Simulation summary

PET-OMAD-S+D3(BJ) (machine-learned potential) predicts that YSc2AlN4 in Cmme has an average volume per atom of 11.2 Å³ per atom. r2SCAN gives ScAlNb2O8 in C222 (+2.4% biaxial strain in the (010) plane) a calculated band gap of 2.25 eV. PBEsol predicts that FeSi in Pm-3m has a bulk modulus B of 257 GPa. Experimentally, it has a bulk modulus of 225 GPa (powder, experimental equation of state to 67 GPa). r2SCAN predicts that Cd3In in Immm has a N(E) within ~0.2 eV of E_F of 0.288 states/eV per atom and a mean Fermi speed of 13.25 10⁵ m/s. r2SCAN gives a 2D sheet of HfSeTe an EA of 4.71 eV. PBEsol predicts that SrZrO3 in Imma has an electron effective mass of 0.54 m0. r2SCAN predicts that PbZrO3 in Amm2 has an a-axis lattice constant of 4.137 Å, a b of 5.896 Å, a unit-cell parameter c of 6.023 Å, a mass density of 7.831 g/cm³ and a mean NN distance of 2.101 Å. In the lab, it shows a = 4.134, b = 5.89, c = 5.897 Å (diffraction, on the paper's own axes). In the lab, PbZrO3 (Pbam) shows a density of 8.3 g/cm³. MACE-MPA-0 (machine-learned potential) predicts that TiSi2 in Fm-3m has an average volume per atom of 16.6 Å³ per atom. Experimentally, TiSi2 (Fddd) has a volume of 14.14 Å³/atom (diffraction).